Calculated properties

According to r2SCAN+D3(BJ), ZrNb2TaS8 in P3m1 has an energy of formation of -1.4 eV/atom.
At the r²SCAN level, Zn2Ge2P2SbAs in P1 (biaxial ε_∥ = +1.6%, (001) plane) shows a lowest optical phonon at the zone centre (negative if imaginary) of 77.38 cm⁻¹.
At the HSE level, rhombohedral BaBiO3 in R-3 (-0.8% strain applied along the [0001] axis) shows a volume of 16 Å³/atom. Experimentally, unstrained BaBiO3 (R-3) has a volume of 16.52 Å³/atom (diffraction).
According to LDA, Cu2CdSiS2Te2 in C2 has a volume of 22 Å³/atom.
According to vdW-DF-cx, RbPbIrH6 in F-43m has a lowest optical phonon at the zone centre (negative if imaginary) of 45.33 cm⁻¹.
According to PBE0, In4Al2PBi5 in P3m1 (with the lattice vectors of In4Al2PSb5) (remark: doubtful) has a calculated smallest direct gap of 0.187 eV.
According to MACE-MPA-0 (machine-learned potential), K2ScInCl6 in R-3 has a volume of 32 Å³/atom.
According to GGA-PBEsol, BaSrCa2Cu in P4/mmm has an elastic constant C33 of 37.87 GPa, an elastic constant C44 of 9.72 GPa, a Drude plasma energy (mean over directions) of 2.628 eV, a Drude plasma energy (in the basal plane) of 2.675 eV, a Drude plasma energy (along c) of 2.532 eV and a resistivity times mean free path, ρλ (mean over directions) of 26.59 10⁻¹⁶ Ω m².
At the mBEEF level, Sr2ZnAl7 in P-4m2 shows a volume of 22 Å³/atom.
According to DSH, ferroelectric orthorhombic ZrO2 (+1% equibiaxial strain in (010), other strain components zero) has a calculated band gap of 6.4 eV. Measurements on unstrained ZrO2 (phase not stated) find a band gap of 6.0 eV (298 K).
According to r²SCAN, rock salt ScS (+2.4% strain applied along the [110] axis) has a density of states within about 0.2 eV of the Fermi level of 0.517 states/eV per atom, a mean Fermi velocity of 7.322 10⁵ m/s, an energy relative to the unstrained cell of 4.075 meV/atom and a uniaxial stress, positive in tension of 2.969 GPa.
According to MGGAC, ordered ZnS0.25Se0.75 in I-42m (-1% strain applied along the [001] axis) has a calculated band gap of 2.8 eV.
At the r²SCAN level, LuIn3GaN5 in R3m shows an energy of formation of -0.5 eV/atom.
According to GGA-PBEsol, TaTiVN3 in P-6 has a phonon-limited resistivity at 300 K of 26 μΩ cm.
At the r²SCAN level, Cu3Ag in I4/mmm shows a density of 9.576 g/cm³, a mean distance to the nearest neighbour of 2.635 Å, a lattice constant a of 3.727 Å, a lattice constant c of 7.453 Å and a mean distance from the Cu site to its 12 nearest neighbours of 2.635 Å.
At the HSE level, Li3TaSSe3 in R3m shows a calculated smallest direct gap of 3.999 eV.
At the GGA-PBEsol level, ordered Hf0.5Zr0.5O2 in Pmn2_1 (uniaxial ε_[100] = +3%, ε_⊥ = 0) (remark: without LO-TO splitting) shows a top optical phonon of 667 cm-1.
At the HSE level, GaAl2BAs4 in R3m shows a calculated band gap of 1.0 eV.
At the PET-OMat-S (machine-learned potential) level, GaWO4F in P4/nmm shows a bulk modulus of 78 GPa.
According to PBEsol+SOC, Zr2TiSi6 in C222 has a density of states within about 0.2 eV of the Fermi level of 0.468 states/eV per atom.
At the HSEsol level, Ba3SrTaNbO9 in P3m1 shows a calculated band gap of 4.7 eV.
According to r²SCAN, Sb4O4TeS in Cmmm has a lowest optical phonon at the zone centre (negative if imaginary) of -133.8 cm⁻¹.
According to r²SCAN, Ba2ZrTiN4 in I-4 has a density of 5.357 g/cm³, a mean distance to the nearest neighbour of 2.158 Å, a lattice constant a of 5.898 Å, a lattice constant c of 8.372 Å and a mean distance from the Ti site to its 4 nearest neighbours of 1.933 Å.
At the HSE level, Li2GaBS4 in I-4 shows a volume of 17 Å³/atom.